Calculated properties

Q: What does PBEsol give for Ag$_{3}$RhLa$_{4}$ (space group Pmm2) (under biaxial strain of -2.25% in the (100) plane)?
A: The DOS within ~0.2 eV of E$_{F}$ is 0.952 states/eV per atom, the strain energy per atom is 6.159 meV atom⁻¹ and the mean biaxial stress (tension positive) is -1.569 GPa.

Task: estimate the PET-MAD-S 1.6 (machine-learned potential) result for VRu2Ga (space group Pm-3m).
Answer: bulk modulus 208 GPa

Task: estimate the AM05 result for Pb4Sn2Se5Te (space group P3m1) (remark: doubtful: the gap is so narrow that the bands may be crossed or inverted).
Answer: theoretical lowest direct bandgap 0.055 eV

Q: What does SCAN give for SnPbSe$_{3}$ (space group Amm2) (remark: doubtful: the cells may differ in a second way, such as a distortion that only some of them made, so their differences needn't come from the stated change)?
A: The theoretical band gap is 0.00 eV.

Task: estimate the PBEsol result for Au$_{4}$Co$_{4}$W (space group Cm).
Answer: density 15.87 g/cm^3, mean NN distance 2.501 Å, lattice parameter along the a axis 12.07 Å, b-axis length 3.429 Å, unit-cell edge length c 8.313 Å and β (conventional cell) 132.8 deg

Task: estimate the HSE06 result for InIr$_{4}$Ca$_{2}$Ge$_{3}$ (space group P$\bar{4}$m2) (under uniaxial strain of -2.4% in the [001] direction).
Answer: atomic volume 18.5 Å3/atom

Task: estimate the PET-OMat-S (machine-learned potential) result for CoZrTiSi$_{2}$ (space group C2/m).
Answer: G$_{VRH}$ 90.84 GPa, Young's modulus (Voigt–Reuss–Hill average) 228.4 GPa, ν$_{VRH}$ 0.257, longitudinal sound velocity v$_{l}$ (polycrystalline) 7.012 km/s, polycrystalline shear wave velocity 4.010 km/s and Debye temperature (elastic) 538.5 K

Task: estimate the r2SCAN result for CdHg2Zn3Se6 (space group Pmm2).
Answer: atomic volume 25.9 Å3/atom

Task: estimate the r2SCAN result for PbCu$_{2}$BeS$_{4}$ (space group I$\bar{4}$2m).
Answer: atomic volume 19.1 Å3/atom

Task: estimate the r2SCAN result for GaIn$_{3}$Sb$_{4}$ (space group P4/mmm) (remark: doubtful).
Answer: DOS within ~0.2 eV of E$_{F}$ 0.598 states/eV per atom

Q: What does PBEsol give for B2AsBi (space group R3m)?
A: The atomic volume is 16.8 Å3/atom.

Q: What does r²SCAN+rVV10 give for Sc$_{2}$SnTe$_{4}$ (space group I$\bar{4}$m2)?
A: The effective mass of electrons is 0.47 m_e.

Task: estimate the SG4 result for Ti15Ru (space group Pm-3m).
Answer: ΔH$_{f}$ -0.03 eV per atom

Q: What does SevenNet-l3i5 (machine-learned potential) give for TaPbNO$_{2}$ (space group P4mm) (remark: without LO-TO splitting)?
A: The top zone-centre optical mode is 777 cm⁻¹.

Q: What does rVV10 give for C$_{2}$H$_{6}$Zn (space group P2$_{1}$/c) (external pressure of 4 GPa)?
A: The hole effective mass (harmonic mean over directions) is 1.647 m_e.

Q: What does HSE06 give for NbBiO$_{4}$ (space group Cmc2$_{1}$) (under uniaxial strain of -1% in the [100] direction)?
A: The theoretical lowest direct bandgap is 3.998 eV, the strain energy per atom is 1.233 meV atom⁻¹ and the uniaxial stress σ (positive in tension) is -2.804 GPa.
Experimentally, NbBiO4 (P-1) has an optical gap of 3.36 eV (at an unstated temperature, by diffuse reflectance, on a polycrystal).